NaCaAs in Pnma by HSE06 -> theoretical least direct gap 1.85 eV
NaSi in C2/c by HSE06 -> theoretical least direct gap 1.77 eV
BiMnSbO6 in P312 by r²SCAN+U -> theoretical least direct gap 2.17 eV
BaYInTe4 in Pnma by HSE06 -> theoretical least direct gap 1.20 eV
Zn3S2F2 in I-4m2 by HSE06 -> theoretical least direct gap 3.80 eV
ThTeI2 in C2/m by HSE06 -> theoretical least direct gap 1.83 eV
TlGaF6 in R-3 by HSE06 -> theoretical least direct gap 4.85 eV
KLiO in Cmce by HSE06 -> theoretical least direct gap 4.13 eV
AcTh3N5 in P3m1 by HSE06 -> theoretical least direct gap 2.04 eV
GaO(OH) in P212121 by HSE06 -> theoretical least direct gap 5.35 eV [lab value: GaO(OH) (α, orthorhombic, Pnma): optical gap = 5.27 eV (direct allowed, sol-gel film on quartz annealed at 300 C, UV-VIS absorption)]
Lu3SbSe6 in C2/c by r²SCAN+rVV10 -> theoretical least direct gap 1.61 eV
GaTiTaO6 in P42nm by PBE+D3 -> theoretical least direct gap 1.85 eV
BaBAsO5 in P3121 by HSE06 -> theoretical least direct gap 5.82 eV
LiBaSb in P63/mmc by HSE06 -> theoretical least direct gap 1.45 eV
β-GaSe in P63/mmc by HSE06 -> theoretical least direct gap 1.88 eV [lab value: smallest direct gap = 1.97 eV (powder, diffuse reflectance)]
PbInO2Cl in I4mm by HSE06 -> theoretical least direct gap 2.12 eV